Calculated properties

Formula & Space group & System & Functional & Result & lab value \\
\hline
alpha-dimagnesium tricarbide & - & at 12 GPa & PET-OMat-S (machine-learned potential) & volume per atom 11.5 Å³/atom & - \\
double perovskite strontium aluminum niobate & - & +0.75% biaxial strain in the (111) plane & HSE06 & theoretical lowest direct bandgap 4.540 eV; energy relative to the unstrained structure 1.635 meV per atom; ⟨σ$_∥$⟩ (tension positive) 2.946 GPa & - \\
β-diarsenic tritelluride & R$\bar{3}$m, rhombohedral & +2.25% biaxial strain in the (0001) plane & PET-OMat-S+D3(BJ) (machine-learned potential) & volume per atom 27.5 Å³/atom & unstrained As2Te3 (C2/m): volume = 28.25 Å³/atom (diffraction) \\
Mg3ZnCd2S4Se2 & P1 & - & PBEsol & a 6.594 Å; cell length b 7.036 Å; c lattice constant 7.050 Å; density ρ 3.798 g/cm^3; average nearest-neighbor distance 2.427 Å & - \\